Simulation summary

1. ordered Al₀.₅Ga₀.₅P (P4/mmm): PBE+D3 density of states N(E) averaged over approximately E_F ± 0.2 eV 0.491 states/eV per atom, Fermi-surface average of v_F 5.939 10⁵ m/s
2. YIn₃N₄ (Pm3̄m): LDA average volume per atom 13 Å3/atom
3. Ti₂Nb₃N₅ (P6̄m2): LDA ΔE_f -1.7 eV atom⁻¹
4. KCl: PBE calculated band-gap energy 5.0 eV; vs measured: band gap 8.7 eV
5. Mn₃Ru₃In₂C₂ (P4mm): PBE magnetic moment 0.7 μB/atom
6. TiO₂ (Fd3̄m): PBEsol arithmetic mean of the Voigt and Reuss shear moduli 17.44 GPa, E_VRH 49.34 GPa; vs measured: TiO2 (phase not stated): shear modulus 113 GPa (polycrystal, 298 K); TiO2 (tetragonal): Young's modulus 283 GPa
7. NaAuSe (P4/nmm): PET-MAD-S 1.6+D3(BJ) (machine-learned potential) (remark: without LO-TO splitting) maximum zone-center phonon frequency (no LO-TO splitting) 217 cm⁻¹
8. Co₅PdGe₂Si (Amm2), at the lattice parameters of Pt₅PdGe₂Si: PBEsol density of states N(E) averaged over approximately E_F ± 0.2 eV 1.230 states/eV per atom, spin polarisation near the Fermi level -77.84 %, highest spin moment of any atom 1.398 μ_B